Simulation summary

According to PET-OMat (a learned potential that was trained on PBE), at its own relaxed structure and not DFT's, Ni2NbAl (Fm-3m) has a cell volume per atom of 13 Å^3/atom.
According to HSEsol, Sn₃Y₅ (P6₃/mcm, #193) has a cell volume per atom of 28 Å^3/atom. Measurements on Sn3Y5 (P63/mcm) find a volume of 28.03 Å³/atom (diffraction).